Calculated properties

Calculations on Cr2SbO5 in I4_1/amd with PBE+U yield a largest single-site spin moment (m_max) of 3.180 μ_B.

Calculations on the magnesium silver nitride MgAgN in Pnma (+1.6% [100] uniaxial strain) with PBEsol yield a lattice parameter a of 7.721 Å, a lattice constant b of 3.538 Å, a lattice constant c of 5.688 Å, a density of 6.248 g/cm3, a ⟨dNN⟩ of 2.249 Å and a shortest Mg–neighbor distance in the first coordination shell of 2.219 Å.

Calculations on the tin tungsten oxide SnWO5 in I4mm with PET-OMAD-S (machine-learned potential) yield a lowest zone-center optical phonon frequency (negative if imaginary) of -155.4 cm-1.

With LDA, we obtain for the scandium gallium aluminum nitride ScGa2Al2N5 in R3m a hole effective mass (harmonic mean over directions) of 0.707 mₑ.

Calculations on the hafnium tantalum tungsten carbide Hf2Ta3WC6 in C2 (-2% [100] uniaxial strain) with SevenNet-l3i5 (machine-learned potential) yield a strain energy per atom of 4.924 meV per atom and a tension-positive uniaxial stress of -6.820 GPa.

Calculations on As2O3 in Pccn with SevenNet-0+D3(BJ) (machine-learned potential) (remark: doubtful: it relaxed to a cell whose proportions differ from the given one's by over 8%) yield a cell volume per atom of 14.9 A^3/atom. Experimentally, As2O3 (P21/c) has a volume of 15.30 Å³/atom (diffraction).

With EAM (force field), we obtain for CoAg3 intermetallic in R-3m a cell volume per atom of 15.7 A^3/atom.

Calculations on the cesium lithium chromium oxide CsLiCrO4 in F-43m ((111) in-plane biaxial strain of +3%) with AM05 yield an electron effective mass m* of 3.71 mₑ.

Calculations on the barium indium chromium oxide Ba2InCrO5 in Ima2 with r²SCAN yield a largest single-site spin moment (m_max) of 2.660 μ_B.

Calculations on Ge3Si7 in R3m with PET-OMAD-S (machine-learned potential) yield an incompressibility of 81 GPa.

Calculations on the tin carbide SnC in P6_3mc with r²SCAN (remark: doubtful) yield an εs of 13.2.

With HSE06@PBE, we obtain for CO2 in P6222 a calculated energy gap of 8.64 eV.

With PBE, we obtain for OsAl2 in I4/mmm (-1.6% biaxial strain in the (001) plane) a strain energy per atom of 8.636 meV per atom and a half-trace of the in-plane stress tensor (compression negative) of -6.238 GPa.

Calculations on SnSi4C5 in P3m1 (+1% uniaxial strain along [0001]) with HSE06@PBE yield a calculated lowest direct bandgap of 3.478 eV.

Calculations on the magnesium cadmium selenide MgCdSe2 in R3m ((10-10) in-plane biaxial strain of -0.5%) with r²SCAN yield an εs of 8.1.

With GFN1-xTB (tight binding), we obtain for SnSi3CGe3 in Cm a cell volume per atom of 20.1 A^3/atom.

With MACE-MPA-0 (machine-learned potential), we obtain for the platinum silver nickel silicide PtAg2NiSi4 in Pm a cell volume per atom of 17.1 A^3/atom.

Calculations on the tin silicide SnSi2 in Fm-3m with PBEsol yield a density of 4.288 g/cm3, a ⟨dNN⟩ of 2.802 Å, a lattice parameter a of 6.471 Å and a shortest interatomic distance involving Sn of 2.802 Å.

Calculations on HfTi7Si8 in Pmmm with PET-MAD-S 1.6 (machine-learned potential) yield a lowest zone-center optical phonon frequency (negative if imaginary) of 12.61 cm-1.

With rev-vdW-DF2, we obtain for WMo3S2Te6 in Imm2 (-2.25% [100] uniaxial strain) a lattice parameter a of 3.358 Å, a lattice constant b of 27.82 Å, a lattice constant c of 5.981 Å, a density of 7.735 g/cm3, a ⟨dNN⟩ of 2.617 Å and a shortest S–neighbor distance in the first coordination shell of 2.432 Å.

Calculations on CoAl intermetallic in Pmm2 with PBE yield a magnetic moment per atom of 0.41 Bohr magnetons per atom.

Calculations on the hafnium selenide HfSe2 in P6_3/mmc with rev-vdW-DF2 (remark: without LO-TO splitting) yield a highest Γ-point phonon frequency of 227 cm-1.

Calculations on Eu2AgCuP2 in P-6m2 with SCAN yield a magnetic moment per atom of 2.34 Bohr magnetons per atom.

With PET-OMat-S (machine-learned potential), we obtain for wurtzite ZnS in P63mc a lowest zone-center optical phonon frequency (negative if imaginary) of 75.14 cm-1.